Computed values

Formula	Symmetry	Case	Method	Remark	Result	measured
Al₂GaP₂As	Imm2	-	DFT (PBE)	-	lattice constant a 3.949 Å; lattice constant b 3.950 Å; lattice constant c 16.72 Å; density 3.317 g/cm³; mean distance to the nearest neighbour 2.406 Å; shortest distance between two atoms 2.392 Å	-
In2GaAl3P6	P31m	-	DFT (PBE)	doubtful	electron effective mass 0.35 m_e	-
GeSi₃C₃Sn(11-20)	P3m1	t_film = 3.4 Å	DFT (PBE)	-	surface energy 0.57 J/m2	-
anatase-type SnO₂	-	-	DFT-LDA	-	elastic constant C44 40.91 GPa; Poisson's ratio (Hill average) 0.347; longitudinal speed of sound in a polycrystal 6.016 km/s; transverse speed of sound in a polycrystal 2.913 km/s; elastic Debye temperature 411.6 K	SnO2 (P42/mnm): Poisson's ratio 0.29 (single crystal, Voigt-Reuss-Hill average of ultrasonic elastic constants); SnO2 (rutile, P42/mnm): longitudinal speed of sound 7.02 km/s, transverse speed of sound 3.84 km/s, Debye temperature 563 K
Rb₂SbCl₆	-	slab model of the (111) surface, around 12 angstroms thick, outermost rubidium swapped out for sodium	WC	-	work function 5.74 eV	-
CsCl-type RbBr(110)	Pm-3m	t_film = 17.3 Å	DFT-LDA	-	computed band gap 3.72 eV	bulk RbBr (NaCl structure, Fm-3m): band gap 7.51 eV
WC-type NbN	P-6m2	Zr dopant on a Nb site, 1 of 18 replaced	PET-MAD-S 1.6 (machine-learned potential)	-	substitution energy -0.76 eV	-
PtNiSi2	-	(010) film, about 11 Å thick (on the ordered crystal's own axes), with Ge for the outermost Si	DFT-LDA	-	work function 4.94 eV	-
Sb4Se3Te3	-	sheet	r2SCAN meta-GGA	doubtful	electron affinity 4.55 eV	-
CoSi₂(110)	P4/mmm	t_film = 9.5 Å	DFT (PBEsol)	-	magnetic moment 0.00 μB/atom	-
LaGaSb2	C2221	(110) surface, 8.5 Å film	DFT (PBEsol)	-	computed band gap 0.00 eV	-
Li2CuO2	Immm	(010) surface, 3.7 Å film	DFT (PBEsol)	-	surface energy 0.67 J/m2	-